crystal & space group & case & experiment & functional & remark & result \\
\hline
PbZrO3 & P4mm & on the lattice of PbTiO3 & - & rev-vdW-DF2 & - & direction-averaged hole mass mh (harmonic mean) 0.440 m_e \\
LaYAl2O6 & I-42m & - & - & PBE & - & lattice constant a 5.326 Å; unit-cell edge length c 7.615 Å; ρ 5.809 g/cm³; mean nearest-neighbor separation 2.015 Å; shortest bond length from O to its first coordination sphere 1.904 Å; largest O–ligand distance in the first coordination shell 1.926 Å \\
Ag2In2Bi & Cm, monoclinic & - & - & r2SCAN & doubtful: the k-mesh, or the interpolation on it, may be too coarse & DOS near EF (about ±0.2 eV) 0.358 states/eV per atom \\
ordered Si0.5Ge2.5N4 & Pm, monoclinic & +0.75% isotropic strain within the (001) plane & - & r2SCAN & - & mean atomic volume 12.1 Å3/atom \\
rock salt VN & Fm-3m, cubic & - & Debye temperature = 420 K (calorimetric); VN (Fm-3m): Poisson's ratio = 0.256 (film, VRH average of measured elastic constants); VN (cubic, Fm-3m): C44 = 138 GPa (epitaxial single-crystal film on MgO(001), 1.2 um thick, SAW velocity directional variation) & PBE & - & C44 124.2 GPa; polycrystalline Poisson's ratio ν (Hill average) 0.286; polycrystalline longitudinal elastic wave velocity vl 9.225 km s⁻¹; polycrystalline shear wave velocity 5.052 km s⁻¹; Debye temperature from elastic constants 813.1 K \\
L12 NbRu3 & - & at 5 GPa & - & MACE-MPA-0 (machine-learned potential) & - & mean atomic volume 14.8 Å3/atom \\
NaLi2Mn6O12 & P-3, trigonal & - & - & PBE+U & - & lattice constant a 9.186 Å; unit-cell edge length c 2.901 Å \\
In2GaAlO6 & P-6m2 & -1.5% biaxial strain in the (0001) plane & - & GW (G0W0 from PBE) & - & computed VBM–CBM gap 3.68 eV \\
LiAu2N & P4/mmm, tetragonal & - & - & PBEsol & - & ρ 9.993 g/cm³; mean nearest-neighbor separation 2.037 Å; lattice constant a 4.154 Å; unit-cell edge length c 3.994 Å; mean distance d_avg of the 2 nearest atoms from the Li site 1.997 Å \\
AgCuAl4 & P4/mmm, tetragonal & - & - & MACE-MPA-0 (machine-learned potential) & without LO-TO splitting & top zone-centre optical mode 291 cm⁻¹ \\
Pt2Pd3RuSi3 & Pm, monoclinic & ε_[100] = -2.25%, uniaxial & - & r2SCAN & - & lattice constant a 6.008 Å; b 3.719 Å; unit-cell edge length c 6.234 Å; ρ 11.44 g/cm³; mean nearest-neighbor separation 2.403 Å; shortest bond length from Si to its first coordination sphere 2.336 Å \\
LaTi2TaO8 & I-4m2 & - & - & B3LYP & - & computed VBM–CBM gap 4.24 eV \\